* TaPtSe4 (tantalum platinum selenide) [No. 164], P-3m1-ordered, unlike-pair fraction 0%: r²SCAN+D3(BJ) volume 22.2 Å³/atom
* sillimanite (Al2SiO5): DFT-r2SCAN volume 10.4 Å³/atom; vs observed: volume 10.38 Å³/atom (298 K, diffraction)